Simulation summary

With PET-OMat-S (machine-learned potential), we obtain for YTeH (P6₃/mmc) a cell volume per atom of 19.9 Å3/atom.

With GGA-PBEsol, we obtain for Zr₆PtSb₂ (P-62m) a cell volume per atom of 21.3 Å3/atom.

Calculations on Sr₂Sn (Fm-3m) with PET-MAD-S 1.6 (machine-learned potential) yield a cell volume per atom of 43.1 Å3/atom. When Sr2Sn (Pnma) is measured, the volume is 37.95 Å³/atom (diffraction).

Calculations on TeO₂ (C2) (P = 4.5 GPa) with GGA-PBEsol yield a cell volume per atom of 13.5 Å3/atom. Experiment gives TeO2 (P41212) at ambient pressure a volume of 14.70 Å³/atom (diffraction).

With r2SCAN+rVV10, we obtain for Pb₄HgS₂Se₃ (R3m) a cell volume per atom of 34.3 Å3/atom.

With r²SCAN, we obtain for Ti6ZnSb2 (P-62m) a cell volume per atom of 17.9 Å3/atom.

Calculations on MgGeS₃ (R-3) with GGA-PBEsol yield a cell volume per atom of 18.8 Å3/atom.

Calculations on monoclinic GaTe (C2/m) with rVV10 yield a cell volume per atom of 31.4 Å3/atom. In experiments on it, the volume is 29.94 Å³/atom (diffraction).

With BEEF-vdW, we obtain for La₂TaNbSe₈ (C2) a cell volume per atom of 27.5 Å3/atom.

Calculations on Mg₃CdO₄ (Pmmm) with vdW-DF2 yield a cell volume per atom of 11.1 Å3/atom.

Calculations on TiNb₂Al₉ (Fmmm) (P = 2.5 GPa) with r²SCAN yield a cell volume per atom of 15.4 Å3/atom.

With r²SCAN, we obtain for ScZn₂ (P6/mmm) (-2% (0001) biaxial strain) a cell volume per atom of 16.7 Å3/atom.

With GGA-PBEsol, we obtain for BaScTe2F (P4/mmm) a cell volume per atom of 27.3 Å3/atom.

Calculations on Cs₃ClI₂ (P-3m1) with HSE yield a cell volume per atom of 53.8 Å3/atom.

Calculations on CdBe₃S₂Te₂ (Pm) with PET-MAD-S 1.6 (machine-learned potential) yield a cell volume per atom of 21.0 Å3/atom.

With rVV10, we obtain for BiSeBr (P2₁/m) a cell volume per atom of 32.4 Å3/atom.